Computed values

We ran hybrid DFT (HSE06) on Fe3Co3Cu4 in P3m1 and found that its density of states within about 0.2 eV of the Fermi level is 0.362 states/eV per atom, its spin polarisation near the Fermi level is -34.68 % and its largest spin moment on one atom is 3.183 μB. We ran SevenNet-l3i5 (machine-learned potential) on NbMoIr₂Co₄ in Cmmm (remark: without LO-TO splitting) and found that its highest zone-center phonon is 213 cm⁻¹. When ordered SnS₁.₂₅Se₀.₅Te₀.₂₅ in P3m1 is calculated with r2SCAN+D3(BJ), the density of states within about 0.4 eV of the Fermi level is 0.139 states/eV per atom. When C3H3IO2 in Cmce (at 1 GPa) is calculated with r2SCAN+rVV10, the volume is 12.2 Å³ per atom. Experimentally, C3H3IO2 (Cmce) at ambient pressure has a volume of 13.97 Å³/atom (213 K, diffraction). We ran DFT (PBEsol) on FeCoAl in I4mm and found that its density is 6.888 g/cm³, its mean distance to the nearest neighbour is 2.420 Å, its lattice constant a is 2.792 Å, its lattice constant c is 8.771 Å and its mean distance from the Al site to its 14 nearest neighbours is 2.629 Å. When ScNi₄Zn in F-43m ((001)-plane biaxial strain: +1.5%) is calculated with MACE-MPA-0 (machine-learned potential), the energy relative to the unstrained cell is 3.409 meV/atom and the mean in-plane stress, positive in tension is 2.761 GPa. We ran r2SCAN+D3(BJ) on Ca3YPt4 in I4/mmm (+1.5% uniaxial strain along [001]) and found that its volume is 20.5 Å³ per atom. We ran rVV10 on C₅FeSe₅ in C2/c (remark: without LO-TO splitting) and found that its highest zone-center phonon is 1171 cm⁻¹. We ran r2SCAN+rVV10 on In₂PbCl₂Br₂ in C2/m ((001)-plane biaxial strain: -1.2%) and found that its lattice constant a is 15.19 Å, its lattice constant b is 4.231 Å, its lattice constant c is 7.793 Å, its density is 4.826 g/cm³, its mean distance to the nearest neighbour is 2.977 Å and its shortest distance from Pb to its first shell of neighbours is 2.892 Å. When MnPt₆Ni in P4/mmm is calculated with DFT (r2SCAN) (remark: doubtful), the orbital moment of the most magnetic element is 0.028 μB. We ran vdW-DF-C09 on WSbBi in I4/mmm (uniaxial strain ε = +1.6% along [001]) and found that its density of states within about 0.2 eV of the Fermi level is 0.438 states/eV per atom. We ran DFT-LDA on CsLi3Ta4S12 in Im-3 (remark: doubtful: the gap is so narrow that the bands may be crossed or inverted) and found that its calculated smallest direct gap is 0.129 eV. When Au₂SnSb₂ in R-3m ((0001)-plane biaxial strain: -1.5%) is calculated with hybrid DFT (HSE06), the volume is 23.8 Å³ per atom. We ran DFT (r2SCAN) on Pd₉NiAg₂ in P4/mmm (remark: doubtful: the k-mesh, or the interpolation on it, may be too coarse) and found that its magnetic moment is 0.24 μB per atom. We ran PET-OMat-S (machine-learned potential) on Ni₃Au₂AgPb₂ in Amm2 and found that its bulk modulus is 64 GPa. When L12 TiCo3 in Pm-3m (+1.6% uniaxial strain along [111]) is calculated with SOGGA11, the density of states within about 0.2 eV of the Fermi level is 1.312 states/eV per atom, the mean Fermi velocity is 2.115 10⁵ m/s, the spin polarisation near the Fermi level is -69.77 %, the largest spin moment on one atom is 1.078 μB, the energy relative to the unstrained cell is 2.215 meV/atom and the uniaxial stress, positive in tension is 4.104 GPa. When Co₂Pd₂Cu₃ in Imm2 is calculated with DFT-LDA, the magnetic moment is 0.55 μB per atom. We ran hybrid DFT (HSE06) on Li₂PtBr₆ in Fm-3m and found that its volume is 29.2 Å³ per atom. When Lu₂IrCrO₈ in Cmmm is calculated with vdW-DF-cx, the calculated band gap is 0.00 eV. When scheelite hafnium germanate ((110) in-plane biaxial strain of +2.4%, no out-of-plane cell relaxation) is calculated with DFT (r2SCAN), the onset of strong absorption (10 per μm) is 5.072 eV, the reflectance at 589 nm is 12.70 %, the refractive index at 589 nm is 2.107, the extinction coefficient at 589 nm is 0.000, the refractive index at 193 nm is 2.628 and the extinction coefficient at 193 nm is 0.475. We ran HISS on W₄Ag in I4/m and found that its lowest optical phonon at the zone centre (negative if imaginary) is 126.8 cm⁻¹. When VMoCl₆ in R-3 is calculated with DFT-LDA, the density of states within about 0.2 eV of the Fermi level is 1.289 states/eV per atom, the spin polarisation near the Fermi level is -16.74 % and the largest spin moment on one atom is 2.077 μB. We ran DFT (r2SCAN) on URh₂Ge₂ in P4/nmm (remark: not the ground state; doubtful) and found that its volume is 17.7 Å³ per atom. We ran DFT (PBEsol) on ytterbium(II) iodide (YbI₂) in Pnnm and found that its elastic Debye temperature is 126.2 K. When Mo₄RhPt in F-43m (fixed Cr₄RhPt cell) is calculated with TM, the density of states within about 0.2 eV of the Fermi level is 0.642 states/eV per atom. We ran DFT (r2SCAN) on InAl₃As₃Bi in Amm2 and found that its volume is 26.3 Å³ per atom. We ran DFT (PBEsol) on WCo₂ in C2/m (pressurized to 6 GPa) and found that its volume is 11.6 Å³ per atom. We ran DFT (PBEsol) on ordered InTa₀.₅Nb₀.₅O₄ in P2 and found that its shortest distance from Ta to its first shell of neighbours is 1.903 Å and its longest distance from Ta to its first shell of neighbours is 2.118 Å. We ran hybrid DFT (HSE06) on AgHF2 in P63/mmc (+0.8% biaxial strain in the (0001) plane) and found that its calculated band gap is 3.73 eV. When InGeP in P63mc is calculated with DFT (r2SCAN) (remark: doubtful), the volume is 21.9 Å³ per atom. When Ca₂Rh₃Zn in R-3m is calculated with PET-MAD-S 1.6 (machine-learned potential), the elastic constant C44 is 39.37 GPa, the Poisson's ratio (Hill average) is 0.320, the longitudinal speed of sound in a polycrystal is 5.067 km/s, the transverse speed of sound in a polycrystal is 2.606 km/s and the elastic Debye temperature is 333.7 K. When Ga₂Se₂Te in I4₁md ((001) in-plane biaxial strain of +1.5%, no out-of-plane cell relaxation) is calculated with MACE-MPA-0 (machine-learned potential), the energy relative to the unstrained cell is 2.529 meV/atom and the mean in-plane stress, positive in tension is 0.873 GPa.